formula & symmetry & system & functional & remark & result & expt. \\
\hline
La$_{16}$RuO$_{16}$Se$_3$S$_8$ & Cm, #8 & - & DFT-r2SCAN & - & volume 21 Å³/atom & - \\
Ca$_3$Al$_2$O$_6$ & P1, #1 & - & DFT-HSE06 & - & calculated least direct gap 5.46 eV & - \\
NbAs & P$\bar{6}$m2, #187 & - & DFT-r2SCAN & - & bulk modulus 169 GPa & NbAs (tetragonal, I41md): bulk modulus 179.6 GPa (powder, 300 K, high-pressure XRD) \\
TiNb$_5$C$_6$ & C2/m, #12 & isolated Cu solute atom & DFT-r2SCAN & - & heat of solution of Cu 2.67 eV; heat of solution of Cu at saturation 2.67 eV; change of volume by one atom of Cu 8.6 Å³; excess of the heat at saturation over that from the element 0.00 eV & - \\
CaP & P$\bar{6}$2m, #189 & - & HSE06+D3 & - & calculated band gap 1.0 eV & - \\
Ti6ON2 & Pnnm & (101) surface & r2SCAN+rVV10 & - & surface energy 2.7 J/m2 & - \\
Hf$_2$VFeAl$_2$ & Cmcm, #63 & - & DFT-r2SCAN & - & net magnetic moment 0.0 μB/atom & - \\
Ca$_2$Ga$_3$ & Cmcm, #63 & - & DFT-r2SCAN & - & density 3.96 g/cm³; energy above competing phases 17 meV/atom; cohesive energy 3.10 eV/atom; states at Fermi level 0.54 per eV per atom & - \\
Sb$_2$TeS$_6$ & C2/m, #12 & - & r2SCAN+D4 & - & volume 24 Å³/atom & - \\
α-Zn$_2$V$_2$O$_7$ & C2/c, #15 & - & DD-RSH-CAM with spin-orbit coupling & - & calculated band gap 5.8 eV & - \\
Na$_5$GdMo$_4$O$_{16}$ & I4$_1$/a, #88 & - & DFT-r2SCAN & - & volume 14 Å³/atom & - \\
Ti$_5$Sb$_3$ (10$\bar{1}$2) & P6$_3$/mcm, #193 & - & DFT-r2SCAN & - & surface energy 1.0 J/m2 & - \\
Sc4O4Se3 & Amm2 & - & r2SCAN+rVV10 & - & density 4.80 g/cm³; energy above competing phases 46 meV/atom; cohesive energy 6.23 eV/atom & - \\
Cu$_2$SiSe$_2$S & Cmc2$_1$, #36 & - & DFT-r2SCAN & - & shear modulus 34 GPa; Young's modulus 89 GPa & - \\
In3Mo15S19 & P21/m & - & DFT-r2SCAN & the magnetic order is undecided & net magnetic moment 0.0 μB/atom & - \\
Ti$_2$W$_2$C$_3$ (10$\bar{1}$7) & R$\bar{3}$m, #166 & slab: large & RPBE & - & adsorption energy of C by RPBE 1.89 eV; adsorption energy of O by RPBE -1.18 eV; adsorption energy of C less that of O by RPBE 3.071 eV & - \\
PrBi7Zr6O24 & P1 & - & DFT-r2SCAN & - & density 7.48 g/cm³; energy above competing phases 33 meV/atom & - \\
CdBe$_4$Te$_5$ & I$\bar{4}$m2, #119 & - & DFT-HSE06 & - & calculated least direct gap 2.50 eV & - \\
TaWSi4 & P4/mmm & (110) surface & DFT-r2SCAN & - & work function 4.2 eV & - \\
MoAl$_2$ & Fddd, #70 & - & DFT-r2SCAN & - & formation energy -0.2 eV/atom & - \\
MgIn$_2$Se$_4$ & R$\bar{3}$m, #166 & - & HSE06+D3 & - & calculated band gap 1.4 eV & - \\
Fe$_4$CoAl$_2$ (11$\bar{2}$0) & R3m, #160 & - & DFT-r2SCAN & - & work function 4.7 eV & - \\
TaW & Fd$\bar{3}$m, #227 & - & DFT-r2SCAN & - & volume 17 Å³/atom & - \\
Sr5Sb2O2 & Ima2 & N on O's site & r2SCAN+rVV10, against HSE06's band edges & - & defect's deepest level, from the nearer band edge 0.48 eV; dopant acceptor level above the valence-band top 0.48 eV & - \\